Simulation summary

vdW-DF2 gives MnNi3 [I4/mmm] (remark: not the ground state) a DOS near EF (about ±0.2 eV) of 1.695 states/eV per atom, a mean Fermi speed of 1.606 10⁵ m/s, a DOS spin polarization near EF of 7.05 % and a maximum local spin moment of 2.798 μB. Experimentally, MnNi3 (Pm-3m) has an ordered moment of 3.2 μB (for Mn, ordered alloy).
optB88-vdW predicts that neutral antisite Pb on the Te sublattice (PbTe) (site 3 of 4) in monoclinic Pb₅SnS₂Te₄ [Pm] (24-site supercell) (remark: doubtful: the moment doesn't fit the electron count, so bands are partly filled on this k-mesh) has a M_tot per cell of 1.281 μB and a maximum local spin moment of 0.364 μB.
HSEsol gives orthorhombic germanium(IV) oxide [Pna2₁] a theoretical bandgap energy of 5.61 eV. In the lab, GeO2 (rutile, P42/mnm) shows a band gap of 4.6 eV (single crystal, spectroscopic ellipsometry).
rVV10 gives neutral antisite Hf on the Zr sublattice (HfZr) in trigonal ordered Hf₀.₅Zr₀.₅SeTe [P3̄m1] (48-atom simulation cell, with respect to the elemental phases) an E_form of 0.19 eV.
DFT-PBEsol gives a neutral Ga vacancy (site 1 of 3) in Sc2In3Ga3N8 [Cm] (32-atom cell, from the pure elements) (remark: doubtful: the cell, or its vacuum, may be too small for this result) an E_form of 6.34 eV.
HSEsol predicts that perovskite caesium calcium hydride [Pm3̄m] has an atomic volume of 18.9 Å³/atom.
DFT-HSE06 predicts that a (110)-oriented tetragonal Au₂AgZn surface [P4/mmm] (10.4 Å thick layer) (remark: doubtful) has a DOS near EF (about ±0.2 eV) of 0.188 states/eV per atom.
PET-MAD-S 1.6 (machine-learned potential) gives monoclinic ordered Cd₀.₂₅Hg₀.₂₅Zn₀.₅Te₀.₅Se₀.₅ [Pm] a transverse sound velocity vt of the polycrystalline aggregate of 1.708 km s⁻¹ and a Debye temperature ΘD from the average sound velocity of 186.1 K.
HSEsol predicts that a (010)-oriented orthorhombic Lu₂Pt surface [Pnma] (9.2 Å thick layer) (remark: doubtful: it includes the strain energy of another functional's geometry) has a γ_surf of 1.26 J/m2.
DFT-r2SCAN gives a neutral vacancy on the Co sublattice (VCo) (next to 6 Al and 2 Ti) in orthorhombic TiCo₆Al₅ [Cmmm] (36-site supercell) an average outward relaxation of the first-neighbor shell around the defect of -0.079 Å and a max. displacement of host atoms of 0.118 Å.
DFT-r2SCAN predicts that a neutral Pt-on-W antisite in Nb6WPt [I4/mmm] (32-atom cell) has an average outward relaxation of the first-neighbor shell around the defect of 0.029 Å and a max. displacement of host atoms of 0.038 Å.
MACE-MPA-0 (machine-learned potential) gives a neutral vacancy on the Pt sublattice (VPt) (3-fold site) in monoclinic Ca₃Pt₄Si₂ [C2/m] (27-atom simulation cell, with respect to the elemental phases) (remark: doubtful: it relaxed to a cell whose proportions differ from the given one's by over 8%) an E_form of 2.30 eV.
DFT-PBEsol predicts that a Ga-on-Zn substitution (GaZn) (site 2 of 2) in tetragonal BeHgZn₂Te₄ [I4̄] (site fraction 1/10) has a substitution energy of 1.04 eV.
HSEsol predicts that a (010)-oriented monoclinic Co₂Hf₃Ge₄ surface [C2/m] (6.0 Å thick layer) (remark: doubtful) has an electron work function of 4.39 eV.
DFT-HSE06 predicts that monoclinic Zn₇S₆Se [Cm] has a theoretical largest gap near EF of 3.119 eV and a theoretical energy gap between occupied and unoccupied states of 3.119 eV.
AM05 predicts that the (001) surface of Cs2AgCl [Cmcm] (14.6 Å film) has an electron work function of 1.22 eV.
r²SCAN+D3(BJ) gives a W-on-Mo substitution (W_Mo) in triclinic V₂MoSe₆ [P1̄] (site fraction 1/4) a substitution energy of 0.42 eV.
DFT-r2SCAN gives a neutral N vacancy (site 1 of 2) in Al3NAsSb [Cm] (36-atom cell, from the pure elements) (remark: doubtful: it includes the strain energy of another functional's geometry) an E_form of 2.60 eV.
r²SCAN+D3(BJ) predicts that orthorhombic Nb₃VS₈ [Imm2] has a theoretical density of 4.285 g cm⁻³, a mean NN distance of 2.440 Å, a cell parameter a of 3.309 Å, a lattice parameter b of 24.01 Å, a c-axis length of 5.719 Å and an average distance from Nb to its 6 nearest neighbors of 2.466 Å.
DFT-HSE06 gives trigonal AlSiS₃ [P3̄1m] a theoretical bandgap energy of 2.68 eV.
DFT-PBEsol gives paramontroseite vanadium(IV) oxide [Pnma] a DOS near EF (about ±0.4 eV) of 0.511 states/eV per atom, a DOS spin polarization near EF of 86.42 % and a maximum local spin moment of 0.839 μB.
DFT (LDA) gives OsHCl6 [C2/m] a total magnetic moment per atom of 0.00 μ_B/atom.
DFT-PBEsol gives a (101̄0)-oriented hexagonal MnNi₅ surface [P6̄2m] (3.7 Å thick layer) a total magnetic moment per atom of 1.17 μ_B/atom.
MACE-MPA-0 (machine-learned potential) predicts that a neutral vacancy on the Mn sublattice (VMn) (next to 3 Ge, 2 Mn and 3 Si) in hexagonal ordered Mn₅Ge₁.₅Si₁.₅ [P6̄2m] (32-atom simulation cell, with respect to the elemental phases) has an E_form of 0.85 eV.